Simulation summary

HSE gives a boron substitutional on aluminum (B<sub>Al</sub>) in Al<sub>2</sub>ScN<sub>3</sub> [#71] (1-in-10 replacement) a calculated widest gap near the Fermi level of 2.687 eV and a calculated gap between filled and empty levels of 2.687 eV.
GGA-PBE gives a neutral S-on-Se antisite in a sheet of Ge2SSe (32-atom cell) a calculated widest gap near the Fermi level of 1.390 eV and a calculated gap between filled and empty levels of 1.390 eV.
LDA predicts that GeSi5N8 [Pm] has a calculated widest gap near the Fermi level of 3.798 eV and a calculated gap between filled and empty levels of 3.798 eV.
LDA gives a neutral sulfur-on-selenium antisite (S<sub>Se</sub>) in Zn<sub>4</sub>S<sub>2</sub>SeTe [#6] (32-atom simulation cell) a calculated widest gap near the Fermi level of 0.825 eV and a calculated gap between filled and empty levels of 0.825 eV.
Experimentally, MoSSe (P3m1) has an optical gap of 1.78 eV (film, 1 layer, 0 K, photoluminescence of the neutral exciton). PBE0 predicts that a bromine substitutional on sulfur (Br<sub>S</sub>) in 2H-MoSSe (1-in-8 replacement) has a calculated widest gap near the Fermi level of 0.511 eV, a calculated gap between filled and empty levels of 0.000 eV, a net spin moment of the cell of 1 μB and a largest spin moment on one atom of 0.353 μB.
HSE06@PBE gives neutral oxygen at an interstitial site (O<sub>i</sub>) in BaNa<sub>4</sub>S<sub>2</sub>Br<sub>2</sub> [#123] (36-atom simulation cell) a calculated widest gap near the Fermi level of 3.170 eV and a calculated gap between filled and empty levels of 3.170 eV.
In the lab, undoped Ga2PAs (alloy, F-43m) shows a band gap of 2.0 eV (300 K). LDA gives a germanium substitutional on phosphorus (Ge<sub>P</sub>) (site 3 of 3) in Ga<sub>2</sub>PAs [#5] (1-in-9 replacement) a calculated widest gap near the Fermi level of 0.386 eV and a calculated gap between filled and empty levels of 0.000 eV.
GGA-PBEsol gives Nb substituting for W (site 2 of 2) in W3MoO12 [Pmm2] (1 in 6) a calculated widest gap near the Fermi level of 0.600 eV and a calculated gap between filled and empty levels of 0.000 eV.